Simulation summary

compound; space group; case; measured; method; remark; result
demicheleite-(I) (bismuth sulfoiodide); -; uniaxial [010] strain of +1.5%; unstrained BiSI (Pnma): optical gap = 1.58 eV (light polarised E perpendicular to c); PBE0@PBE; -; theoretical electronic band gap 3.03 eV
Li2NiCr3O8; R-3m; -; -; PBE+U; -; "lattice parameter along the a axis 5.860 Å; c lattice constant 14.57 Å"
Cd4S3Se; Pmm2; +0.8% equibiaxial strain in (001); -; Stillinger-Weber (force field); -; lowest ω_opt(Γ) (< 0 if imaginary) 86.17 cm⁻¹
Mg3Zn2O5; R-3m; applied [1-100]–[11-20] shear of +3.38%; -; DFT (PBE); -; theoretical electronic band gap 2.40 eV
TiSiO4 (titanium orthosilicate); C2; +2% biaxial strain in (010), no Poisson relaxation; -; optB88-vdW; -; theoretical electronic band gap 3.41 eV
MoTiIrAl6; P2; at 7.5 GPa; -; r2SCAN meta-GGA; -; volume 14.4 Å^3/atom
Mo2C (dimolybdenum carbide); Pbcn; -; a = 4.737, b = 6.032, c = 5.202 Å (powder XRD, on the paper's own axes), density = 9.18 g/cm³ (β, orthorhombic); DFT (PBE); -; "lattice parameter along the a axis 4.747 Å; length of lattice vector b 6.051 Å; c lattice constant 5.215 Å; D_calc 9.041 g/cm^3; avg. NN distance rNN 2.100 Å; shortest Mo nearest-neighbour distance 2.100 Å"
CoNi2Cu2; R3m; +0.5% equibiaxial strain in (0001); -; SevenNet-l3i5 (machine-learned potential); -; volume 11.4 Å^3/atom
Al2PAs; P213; -; -; revPBE+D3(BJ); -; electron band mass 0.10 mₑ
Sm3CoGaS7; P63; -; a = 9.728 Å (powder XRD); DFT (PBE); -; "lattice parameter along the a axis 9.702 Å; c lattice constant 6.223 Å"
rock-salt tantalum carbide; Fm-3m; -; bulk modulus = 283 GPa (rock salt, single crystal, from measured single-crystal elastic constants); PET-OMAD-S (machine-learned potential); -; incompressibility 307 GPa
BaSrHf2O6; P4/mmm; +0.75% equibiaxial strain in (001); -; PET-OMAD-S (machine-learned potential); -; "energy difference ΔE with respect to the unstrained lattice 1.811 meV per atom; direction-averaged in-plane stress σip (positive for tension) 2.729 GPa"
Zn2AsI; R3m; -; -; r²SCAN+D3(BJ); -; theoretical minimum direct band gap 0.792 eV
MgTi2O4; Fd-3m; +2% biaxial strain in (001), no Poisson relaxation; -; r2SCAN meta-GGA; -; "avg. NN distance rNN 2.014 Å; shortest Ti nearest-neighbour distance 2.073 Å; maximum distance from Ti to its first-shell neighbors 2.084 Å"
Ta4GeC3; P-43m; uniaxial [001] strain of +1%; -; DFT-LDA; -; "density of states N(E) averaged over approximately EF ± 0.2 eV 0.363 states/eV per atom; energy difference ΔE with respect to the unstrained lattice 0.710 meV per atom; uniaxial tensile stress (negative in compression) 1.504 GPa"
Mg2SiO4; P-3m1; -1% uniaxial strain along [0001]; unstrained Mg2SiO4 (spinel, Fd-3m): highest zone-centre phonon = 837 cm⁻¹ (powder, micro-Raman); MACE-MPA-0 (machine-learned potential); without LO-TO splitting; highest optical phonon frequency at Γ 930 cm⁻¹
rock-salt GaN; Fm-3m; -; GaN (F-43m): highest zone-centre phonon = 552 cm⁻¹; MACE-MPA-0 (machine-learned potential); without LO-TO splitting; highest optical phonon frequency at Γ 137 cm⁻¹
HfSi2C3; I-4m2; -; -; r2SCAN meta-GGA; doubtful; direction-averaged hole mass mh (harmonic mean) 0.626 mₑ
Ta5MoC6; Cmmm; -; -; DFT (PBE); -; volume 11.1 Å^3/atom
Ag2ZnSnS4 (silver zinc tin sulfide); I-42m; -; -; DFT (PBEsol); without LO-TO splitting; highest optical phonon frequency at Γ 334 cm⁻¹
RuCo2Ni2Si10; R-3m; +1% equibiaxial strain in (0001); -; DFT (PBE); -; out-of-plane strain normal to (0001) -0.651 %
Ba2CoCuO6; P-3m1; -3% uniaxial strain along [0001]; -; DFT (PBEsol); -; "lattice parameter along the a axis 5.653 Å; c lattice constant 4.666 Å; D_calc 6.342 g/cm^3; avg. NN distance rNN 2.061 Å; shortest Co nearest-neighbour distance 1.862 Å; maximum distance from Co to its first-shell neighbors 1.862 Å"
BaCaHf2O6; P4/mmm; -; -; MACE-MPA-0 (machine-learned potential); -; formation energy -3.47 eV per atom
Cs2MgNiF6; P4/mmm; -; -; PBE+U; -; volume 15.3 Å^3/atom